Q: What does PET-OMAD-S (machine-learned potential) give for delta-WC?
A: The isotropic shear modulus μ (Hill approximation) is 256.7 GPa, the Young's modulus E in the Hill approximation is 625.2 GPa, the C11 is 652.2 GPa, the C12 is 190.7 GPa, the C13 is 203.7 GPa and the C33 is 844.9 GPa.
In the lab, it shows a shear modulus of 262 GPa (298 K), a Young's modulus of 710 GPa, a C11 of 720 GPa (single crystal), a C12 of 254 GPa (single crystal, ultrasonic pulse-echo), a C13 of 267 GPa (single crystal) and a C33 of 972 GPa (single crystal, ultrasonic pulse-echo).